Calculated properties

Crystal, Symmetry, Case, Theory, Result, experimental value
Pd2SnTe, P-6m2, -, r²SCAN+rVV10, average volume per atom 21 Å³ per atom, -
Y3Zr2Sb3, P6_3/mcm, -, r²SCAN+rVV10, enthalpy of formation -1.0 eV atom⁻¹, -
HfZr2N4, Pnma, -, r²SCANh, net magnetic moment μ 0.0 Bohr magnetons per atom, -
B4C, Cm, interstitial Se, "r²SCAN, against HSE06's band edges", "donor transition level below the conduction band minimum 2.38 eV; defect acceptor level above the valence band edge 2.65 eV; trap depth of the deepest defect level, relative to the nearest band edge 1.42 eV", -
Cu2ZnGeTeSe3, Cm, (20-1) facet, r²SCAN+rVV10, E_surf 0.6 J m-2, -
Mn6Fe7, R-3m, -, r2SCAN meta-GGA, shear modulus G 83 GPa; modulus of elasticity in tension 201 GPa, -
post-perovskite MgGeO3, Cmcm, (011) surface, r2SCAN meta-GGA, E_surf 1.2 J m-2, -
ZnBeO2, I-42d, -, r²SCAN+rVV10, mass density 4.96 g/cc; energy above the lowest-energy combination of other phases 38 meV/atom; cohesive energy 5.12 eV atom⁻¹, -
GaAlAsP, R3m, interstitial Li, "the study of a defect (r²SCAN, against HSE06's band edges)", defect formation energy at mid-gap under the most favorable growth conditions 0.47 eV; midgap interstitial formation energy E_form relative to the elemental phase -0.40 eV, -
WC-type VN, -, -, "RPA on RPBE's orbitals, for r²SCAN's lowest face", surface energy in the random phase approximation 3.35 J m-2, -
AgC3ON3, Pbca, -, r2SCAN meta-GGA, average volume per atom 15 Å³ per atom, "volume 14.85 Å³/atom (296 K, diffraction)"
YZr4N6, Cmcm, -, r2SCAN meta-GGA, enthalpy of formation -1.9 eV atom⁻¹, -